Calculated properties

1. LaNiO3 in No. 167: PBEsol+DMFT largest long-lived d-shell local moment in the paramagnetic state 0.575 μ_B, largest unscreened (instantaneous) d-shell local moment 1.355 μ_B
2. Ra2Sn in Fm-3m, (111) surface, 14.7 Å film: WC D(E) averaged from about 0.2 eV below to about 0.2 eV above EF 0.567 states/eV per atom
3. LiCrSe2 in No. 164, (10-10)-oriented surface, t_film = 9.5 Å: MS0 largest single-site spin moment (m_max) 3.024 μ_B
4. Mg6MnGa2, (10-10)-oriented film, with a thickness of about 14 Å, orientation given in the ordered crystal's own axes: DFT-HSE06 (remark: not the ground state) magnetization M 0.5 μB/atom
5. ErGa in No. 63, (100)-oriented surface, t_film = 4.3 Å: MACE-MPA-0 (machine-learned potential) surface energy γ 1.3 J/m2
6. SrHgO2, (11-20) film, about 12 Å thick: optB88-vdW EA 2.1 eV
7. TiIrAl2, (100)-oriented film, thickness ≈ 8 Å, Ge substituted for the outermost Al: DFT-r2SCAN D(E) averaged from about 0.2 eV below to about 0.2 eV above EF 0.600 states/eV per atom
8. K2CdSn in Cmcm, Bi substituting for Sn, 1 in 8: TM (remark: doubtful) net spin magnetisation per cell 0.250 μ_B, largest single-site spin moment (m_max) 0.009 μ_B
9. TaOI2 in No. 12, isolated sheet, layer count 1: rVV10 (remark: doubtful) effective mass of electrons 0.79 m_e
10. Ni7Cu2 in No. 189, (10-10)-oriented surface, t_film = 17.6 Å: DFT-PBEsol D(E) averaged from about 0.2 eV below to about 0.2 eV above EF 1.603 states/eV per atom, near-EF spin polarization -76.94 %, largest single-site spin moment (m_max) 0.751 μ_B
11. AgCu2Al4 in No. 166, point defect Zn(Al) (next to 12 Al), on 1 of 16 sublattice sites: DFT (LDA) (remark: doubtful: it includes the strain energy of another functional's geometry) substitution energy E_sub 0.1 eV
12. Cs4Ca4AsPSb2 in No. 107: DFT-r2SCAN theoretical band gap 2.0 eV
13. Ge8S3Se3Te2 in No. 8, point defect Al(Ge) (site 2 of 6), on 1 of 16 sublattice sites: DFT (LDA) net spin magnetisation per cell 0.974 μ_B, largest single-site spin moment (m_max) 0.444 μ_B
14. USbAsO6 in No. 8: rVV10+U theoretical band gap 2.3 eV
15. A15 triniobium aluminide: DFT (LDA) (remark: doubtful: it includes the strain energy of another functional's geometry) formation enthalpy -0.2 eV atom⁻¹; vs observed: formation enthalpy = -0.2 eV/atom (powder, 298 K, Knudsen effusion vapour pressure)
16. Ti3Ir in No. 71: DFT (LDA) (remark: doubtful: it includes the strain energy of another functional's geometry) formation enthalpy -0.6 eV atom⁻¹